tetragonal GaSc2InN4 [P4/mmm] / SevenNet-0 (machine-learned potential) / bulk modulus: 203 GPa
GaAl2N3 [I-4m2] / PBEsol / bulk modulus: 198 GPa
rock-salt NbC [Fm-3m] / r2SCAN / bulk modulus: 311 GPa; vs measured: bulk modulus 296 GPa
cubic Na3AsS4 [P-43m] / PBEsol / bulk modulus: 9 GPa
Na6PBi [P-6m2] / PBE / bulk modulus: 21 GPa
cubic Mg3BiH3 [Pm-3m] / PET-MAD-S 1.6 (machine-learned potential) / bulk modulus: 40 GPa
orthorhombic ordered AlP0.5As0.5 [Pmn2_1] / PBEsol+D3(BJ) / bulk modulus: 84 GPa
rhombohedral InBNAs [R3m], fixed InBNP cell / PET-OMat-S (machine-learned potential) / bulk modulus: 156 GPa
ScInN2 [P4/mmm] / PBEsol / bulk modulus: 194 GPa
tetragonal RuCoGa2 [P4/mmm] / PET-OMat-S (machine-learned potential) / bulk modulus: 178 GPa
L12 PdNi3 / PET-OMat-S (machine-learned potential) / bulk modulus: 188 GPa
zinc-blende Si0.5Ge0.5 / PBEsol / bulk modulus: 82 GPa
Fe [Fm-3m] / SCAN / bulk modulus: 352 GPa; vs measured: Fe (bcc, Im-3m): bulk modulus 168 GPa
monoclinic ZrTa4C5 [C2/m] / PET-OMat-S (machine-learned potential) / bulk modulus: 291 GPa
orthorhombic In2Al2PSb3 [Pmm2] / PBEsol / bulk modulus: 53 GPa
rhombohedral CdZnGe2O6 [R3] / PBEsol / bulk modulus: 156 GPa
β-Co / PBEsol / bulk modulus: 249 GPa; vs measured: bulk modulus 182 GPa (300 K)
tetragonal FeCo3Ni3Ge [P4mm] / PET-OMat-S (machine-learned potential) / bulk modulus: 154 GPa
YAlN2 [P4/mmm], on the lattice of YScN2 / SevenNet-0 (machine-learned potential) / bulk modulus: 157 GPa
cubic Ti [Fm-3m] / EAM (force field) / bulk modulus: 99 GPa; vs measured: Ti (hcp alpha phase, P63/mmc): bulk modulus 114 GPa (compression experiment)
Cd2SeTe [R3m] / SevenNet-l3i5 (machine-learned potential) / bulk modulus: 37 GPa
trigonal Al3NP2 [P3m1] / revPBE / bulk modulus: 92 GPa
trigonal Sn5Si7 [P3m1] / MACE-MPA-0 (machine-learned potential) / bulk modulus: 66 GPa
Zr2VC [P63/mmc] / SevenNet-0 (machine-learned potential) / bulk modulus: 93 GPa